Calculated properties

## Bi2FeO6 (P312)
r2SCAN+U results
enthalpy of formation: -1.19 eV per atom

## wurtz-kesterite Li2ZnSnS4
DFT (r2SCAN) results
enthalpy of formation: -1.05 eV per atom

## tetragonal thorium rhenium aluminum boride ThRe2Al2B (P4/mmm, tetragonal)
DFT (r2SCAN) results
enthalpy of formation: -0.45 eV per atom

## tetragonal La-Cu-Bi compound La2CuBi4 (P-4m2, tetragonal)
r2SCAN+rVV10 results
enthalpy of formation: -0.75 eV per atom

## monoclinic platinum telluride PtTe5 (P2_1/m, monoclinic)
DFT (r2SCAN) results
enthalpy of formation: -0.17 eV per atom

## tetragonal hafnium telluride Hf3Te2 (I4/mmm, tetragonal)
r2SCAN+D4 results
enthalpy of formation: -0.70 eV per atom

## Y5CuS4 (I4/m)
hybrid DFT (HSE06) results
enthalpy of formation: -1.80 eV per atom

## rhombohedral ordered Hg0.5Zn0.5S (R3m, rhombohedral)
hybrid DFT (HSE06) results
enthalpy of formation: -0.58 eV per atom

## tetragonal Ti-Rh-Ga compound Ti6RhGa5 (P4/mmm, tetragonal)
DFT (r2SCAN) results
enthalpy of formation: -0.56 eV per atom

## TlInS2-III
r2SCAN+rVV10 results
enthalpy of formation: -0.72 eV per atom

## tetragonal thulium antimonide Tm3Sb (P4_2/n, tetragonal)
DFT (PBEsol) results
enthalpy of formation: -0.59 eV per atom

## monoclinic Cs2SiSe3 (C2/m, monoclinic)
r2SCAN+rVV10 results
enthalpy of formation: -1.19 eV per atom

## hexagonal Sc2O2Se (P6_3/mmc, hexagonal)
DFT (r2SCAN) results
enthalpy of formation: -3.23 eV per atom

## monoclinic Th-Co-Pd compound Th3CoPd2 (P2_1/m, monoclinic)
DFT (r2SCAN) results
enthalpy of formation: -0.56 eV per atom

## monoclinic LuYO2(O2) (Cm, monoclinic)
DFT (r2SCAN) results
enthalpy of formation: -3.21 eV per atom

## tetragonal Mg2SnSiAs4 (I-4, tetragonal)
r2SCAN+rVV10 results
enthalpy of formation: -0.40 eV per atom

## monoclinic Mg2Si2As3P (C2, monoclinic)
hybrid DFT (HSE06) results
enthalpy of formation: -0.42 eV per atom

## tetragonal Cu2CdGeTe4 (I-42m, tetragonal)
DFT (r2SCAN) results
enthalpy of formation: -0.23 eV per atom

## tetragonal Pd-Ag-Zn compound Pd2Ag2Zn (I4/mmm, tetragonal)
DFT (r2SCAN) results
enthalpy of formation: -0.31 eV per atom

## orthorhombic SnP4O12 (Pbcn, orthorhombic)
DFT (r2SCAN) results
enthalpy of formation: -2.17 eV per atom

## orthorhombic lutetium rhodium oxide LuRhO3 (Pnma, orthorhombic)
DFT (r2SCAN) results
enthalpy of formation: -2.40 eV per atom
experiment: formation enthalpy = -1180 kJ/mol (at 298 K, by a solid-electrolyte electrochemical cell)

## tetragonal magnesium aluminum tin nitride MgAl2SnN4 (I-42m, tetragonal)
DFT (r2SCAN) results
enthalpy of formation: -1.01 eV per atom

## cubic aluminum bismuth phosphide Al8BiP7 (F-43m, cubic)
DFT (r2SCAN) results
enthalpy of formation: -0.59 eV per atom

## orthorhombic calcium tin fluoride Ca3SnF2 (Pnma, orthorhombic)
DFT (r2SCAN) results
enthalpy of formation: -2.50 eV per atom